Formula	Symmetry	Case	Theory	Remark	Result	lab value
trigonal lithium barium strontium antimonide (Li2BaSrSb2)	#164	-	HSE06	-	calculated widest gap near the Fermi level 1.209 eV; calculated gap between filled and empty levels 1.209 eV	-
CsAlSe2	Ama2	-	r2SCAN0	-	calculated widest gap near the Fermi level 4.663 eV; calculated gap between filled and empty levels 4.663 eV	-
tetragonal cesium rhenium oxide (Cs3ReO4)	#121	Ba atom occupying a Cs lattice site (Ba_Cs) (site 1 of 2), 1 in 12	B3PW91	-	calculated widest gap near the Fermi level 1.829 eV; calculated gap between filled and empty levels 0.000 eV; net spin moment of the cell 1 μB; largest spin moment on one atom 0.384 μB	-
Al3B2P3As2	R3m	neutral As-on-Al antisite (next to 3 As and 1 P), 70-atom cell	HSE12s	doubtful	calculated widest gap near the Fermi level 0.791 eV	-
wurtzite ZnO	P63mc	Se substituting for O, 1 in 24	SCAN+rVV10	-	calculated widest gap near the Fermi level 1.052 eV; calculated gap between filled and empty levels 1.052 eV	undoped ZnO (P63mc): band gap 3.25 eV (direct)
WZ gallium monoarsenide	-	Mo atom occupying a Ga lattice site (Mo_Ga), 1 in 18	HSE06	-	calculated widest gap near the Fermi level 0.666 eV; net spin moment of the cell 1 μB; largest spin moment on one atom 0.822 μB	undoped GaAs (sphalerite, F-43m): band gap 1.42 eV (298 K)
InAl9Sb10	P1	Sn substituting for Al (site 9 of 9), 1 in 18	HSE06	-	calculated widest gap near the Fermi level 0.747 eV; calculated gap between filled and empty levels 0.000 eV	-
trigonal BaZnS2O8	#147	neutral missing S atom (V_S), 36-atom cell	r2SCAN+D3(BJ)-ATM	doubtful	calculated widest gap near the Fermi level 2.536 eV	-
Ca6Si2O	P21/c	Mg substituting for Ca (site 1 of 3), 1 in 24	HSE06	-	calculated widest gap near the Fermi level 0.566 eV; calculated gap between filled and empty levels 0.566 eV	-
Lu2Si2O7	C2/m	-	HSE06	-	calculated widest gap near the Fermi level 6.536 eV; calculated gap between filled and empty levels 6.536 eV	optical gap 7.15 eV (10 K, exciton peak in synchrotron VUV luminescence excitation)
trigonal cesium scandium cadmium bromide (CsScCdBr6)	#149	-	HISS	-	calculated widest gap near the Fermi level 4.878 eV; calculated gap between filled and empty levels 4.878 eV	-
tetragonal ordered Cd0.25Zn0.75O	#121	Sb atom occupying a Cd lattice site (Sb_Cd), 1 in 4	HSE06	-	calculated widest gap near the Fermi level 1.287 eV; calculated gap between filled and empty levels 0.000 eV	Cd0.25Zn0.75O (alloy, P63mc): band gap 2.46 eV (film, near-band-edge luminescence)
monoclinic Ga2Si2O7	#14	-	r2SCAN+rVV10	-	calculated widest gap near the Fermi level 4.625 eV; calculated gap between filled and empty levels 4.625 eV	-
monoclinic WMo3S3Se5	#8	-	r2SCAN+D3(BJ)	-	calculated widest gap near the Fermi level 1.000 eV; calculated gap between filled and empty levels 1.000 eV	-
delafossite AgInO2	R-3m	-	WC	-	calculated widest gap near the Fermi level 0.257 eV; calculated gap between filled and empty levels 0.257 eV	band gap 1.9 eV (α, delafossite)
tetragonal GeS2 (germanium disulphide)	#122	-	HSE06	-	calculated widest gap near the Fermi level 3.727 eV; calculated gap between filled and empty levels 3.727 eV	GeS2 (amorphous, glass): optical gap 3.2 eV (approximate)